Computed values

Task: estimate the DFT (r2SCAN) result for LaMo2Si2C [P4/mmm, #123] (+2.4% uniaxial strain along [110]).
Answer: mean transverse normal strain -0.652 %

Task: estimate the DFT (r2SCAN) result for strontium aluminum oxide (SrAl4O7) [C2/c, #15] (-1% biaxial strain in the (001) plane).
Answer: static dielectric constant ε0 7.1

Task: estimate the DFT-PBEsol result for BaYBS4 [C2/m, #12].
Answer: lowest Γ-point phonon frequency excluding acoustic modes (imaginary reported as negative) -37.54 cm-1, average high-frequency dielectric constant 6.104 and directionally averaged long-wavelength refractive index 2.471

Q: What does DFT (r2SCAN) give for magnesium beryllium selenide (MgBe3Se4) [P63mc, #186]?
A: The average volume per atom is 19.4 A^3/atom.

Task: estimate the DD-RSH-CAM result for KHBr2 [C2/c, #15].
Answer: calculated lowest direct bandgap 7.907 eV

Task: estimate the HSE12s result for calcium nickel carbide (CaNiC) [P42/mmc, #131] (on the lattice of CaNiN).
Answer: lowest Γ-point phonon frequency excluding acoustic modes (imaginary reported as negative) 108.9 cm-1

Q: What does PET-OMat-S (machine-learned potential) give for OsGaTl [I4mm]?
A: The elastic constant C44 is 28.99 GPa, the polycrystalline Poisson's ratio ν (Hill average) is 0.299, the longitudinal wave velocity of the polycrystalline aggregate is 3.132 km s⁻¹, the transverse acoustic velocity vT in polycrystalline form is 1.676 km s⁻¹ and the ΘD (elastic) is 210.9 K.

Task: estimate the DFT-PBEsol result for Ag6N2O6SeS [R3, #146] (remark: doubtful).
Answer: average high-frequency dielectric constant 5.653 and directionally averaged long-wavelength refractive index 2.377

Task: estimate the r²SCAN+D3(BJ) result for CsH2I [Pmmn, #59] (remark: doubtful).
Answer: lowest Γ-point phonon frequency excluding acoustic modes (imaginary reported as negative) -186.9 cm-1

In experiments on GaAs (F-43m), the volume is 22.59 Å³/atom (diffraction).
Task: estimate the DFT (r2SCAN) result for zinc-blende GaAs [F-43m].
Answer: average volume per atom 22.7 A^3/atom

Task: estimate the HISS result for TiSi3C4 [P3m1, #156].
Answer: calculated lowest direct bandgap 2.507 eV

In experiments on La2S3 (Pnma), the volume is 25.78 Å³/atom (diffraction).
Q: What does r²SCAN+D3(BJ)-ATM+SOC give for lanthanum sulfide (La2S3) [R-3, #148]?
A: The average volume per atom is 31.2 A^3/atom.

Task: estimate the WC result for GaB2P3 [P3m1] (-1.6% biaxial strain in the (0001) plane) (remark: doubtful: the k-mesh, or the interpolation on it, may be too coarse).
Answer: average in-plane stress (tensile positive) -3.541 GPa

In the lab, WAlB (Cmcm) shows a = 3.202, b = 13.906, c = 3.102 Å (single crystal, 293 K, single-crystal diffraction, on the paper's own axes).
Q: What does DFT (r2SCAN) give for WAlB [Cmcm]?
A: The ρ is 10.63 g/cm3, the mean nearest-neighbour distance is 2.163 Å, the a is 3.203 Å, the lattice constant b is 13.92 Å, the lattice constant c is 3.106 Å and the average nearest-neighbor distance at the 6-coordinate W site is 2.362 Å.

Task: estimate the PET-OMat-S (machine-learned potential) result for Pt2AgGa intermetallic [P4/mmm, #123].
Answer: average volume per atom 15.8 A^3/atom

Task: estimate the HISS result for antiperovskite Sc3InN [Pm-3m] (-1.2% uniaxial strain along [110]).
Answer: calculated VBM–CBM gap 0.00 eV

Q: What does AM05 give for rubidium lithium scandium phosphide (RbLi2ScP2) [P-3m1, #164]?
A: The formation energy per atom is -0.78 eV atom⁻¹.

Task: estimate the HISS result for ordered GaP0.25As0.25Sb0.5 [R3m, #160] (at 6 GPa) (remark: doubtful).
Answer: calculated lowest direct bandgap 0.680 eV

Task: estimate the DFT-PBEsol result for Ag2MgGeTe4 [I-4, #82] (remark: without LO-TO splitting).
Answer: highest phonon wavenumber at q = 0 (without LO–TO splitting) 247 cm-1

Task: estimate the Stillinger-Weber (force field) result for ordered HgS0.5Se0.5 [P63mc, #186].
Answer: bulk modulus K 59 GPa

Measurements on unstrained NbN (Fm-3m) find a band gap of 0 eV (a metal, no gap).
Q: What does HISS give for δ′-NbN [P63/mmc] (+1.5% uniaxial strain along [1-100])?
A: The calculated VBM–CBM gap is 0.00 eV.

Q: What does DFT-PBEsol give for Cd6S5Te [P3m1, #156]?
A: The bulk modulus K is 56 GPa.

Task: estimate the vdW-DF-C09 result for strontium lanthanum ruthenium oxide (Sr2LaRu3O9) [P-3m1, #164].
Answer: DOS within ~0.4 eV of EF 0.619 states/eV per atom, spin polarization near EF -16.45 % and largest local spin magnetic moment μ_spin 0.947 Bohr magnetons

Q: What does BEEF-vdW give for CuAl6 intermetallic [C2/m, #12]?
A: The DOS within ~0.2 eV of EF is 0.389 states/eV per atom.

In the lab, ZnO (Fm-3m) shows a = 4.28 Å (powder, energy-dispersive synchrotron X-ray diffraction) and a density of 6.91 g/cm³ (rock salt).
Task: estimate the DFT (r2SCAN) result for B1 ZnO.
Answer: a 4.278 Å, ρ 6.902 g/cm3, mean nearest-neighbour distance 2.139 Å, shortest center-to-vertex distance in the Zn coordination polyhedron 2.139 Å and longest Zn–X distance (X = first-shell neighbor) 2.139 Å

Q: What does r²SCAN+D3(BJ) give for Sr3Ca3GeO8 [C2/m, #12] (+1.5% biaxial strain in the (001) plane)?
A: The calculated VBM–CBM gap is 2.43 eV.

Task: estimate the hybrid DFT (HSE06) result for hafnium chromium nitride (Hf2CrN) [Immm, #71] (on the lattice of Hf2TiN).
Answer: calculated VBM–CBM gap 0.00 eV

Task: estimate the DFT (r2SCAN) result for ordered Zr0.5Ti0.5VSi [P4mm, #99].
Answer: lowest Γ-point phonon frequency excluding acoustic modes (imaginary reported as negative) 158.1 cm-1

Q: What does AK13 give for cesium silver rhodium fluoride (CsAg2RhF6) [R-3, #148] (+1.6% uniaxial strain along [11-20])?
A: The average high-frequency dielectric constant is 2.644 and the directionally averaged long-wavelength refractive index is 1.626.

Q: What does r²SCAN+D4 give for AgCuZnSiSe4 [I-4, #82]?
A: The average volume per atom is 22.3 A^3/atom.

Q: What does DFT (r2SCAN) give for TaIr3Al2 intermetallic [P4/mmm, #123] (remark: doubtful)?
A: The electron-phonon coupling strength λ is 0.398.

Task: estimate the MACE-MPA-0+D3(BJ) (machine-learned potential) result for InSbS4 [P2/m, #10] (-0.5% uniaxial strain along [010]) (remark: doubtful: it relaxed to a cell whose proportions differ from the given one's by over 8%).
Answer: average volume per atom 21.7 A^3/atom